Co2 Mo3 Ru10 Ta1 (I4/mmm, tetragonal), 10 GPa | r2SCAN | volume: 13.3 A^3/atom
cinnabar (mercuric sulfide) | HSE06+D3 | volume: 25.4 A^3/atom [lab value: volume 23.55 Å³/atom (diffraction)]
Au3 Co2 Cu5 Fe2 (Cm, monoclinic), under biaxial strain of -1% in the (001) plane | EAM (force field) | volume: 12.9 A^3/atom
Ge4 Ni1 Pd3 (Pm, monoclinic) | SevenNet-l3i5 (machine-learned potential) | volume: 15.9 A^3/atom